First-principles data

indium gallium zinc oxide (R3m), under uniaxial strain of +0.8% in the [11-20] direction by PBE -> E_strain 0.321 meV/atom, uniaxial stress (tension positive) 1.164 GPa
ordered Mg0.5Zn0.5Se0.25Te0.75 (Pm), (001) biaxial strain, ε∥ = +3%, ε⊥ = 0 by PBEsol -> hole effective mass (harmonic mean over directions) 0.263 mₑ, E_strain 14.55 meV/atom, mean in-plane normal stress in the tension-positive convention 2.583 GPa
GdGa2AlO6 (R3) by PBEsol -> magnetic moment 0.70 μB/atom
CoNi3Si8 (Pmmm) by GFN1-xTB (tight binding) -> volume per atom 14.5 Å3/atom
ZrSiC2 (P63mc) by PET-OMat-S (machine-learned potential) -> K0 153 GPa
Sn (P63/mmc) by r2SCAN -> volume per atom 35.3 Å3/atom [experimental value: Sn (I41/amd): volume = 27.05 Å³/atom (diffraction)]
PtNiSi2 (Pmn21), -1.6% biaxial strain in the (001) plane by PBE -> electronic density of states near the Fermi level (within about 0.2 eV) 0.293 states/eV per atom
cubic perovskite potassium manganese trifluoride by r2SCAN -> K0 72 GPa [experimental value: bulk modulus = 64.89 GPa (cubic perovskite, 298 K, adiabatic, from single-crystal elastic constants, ultrasonic pulse)]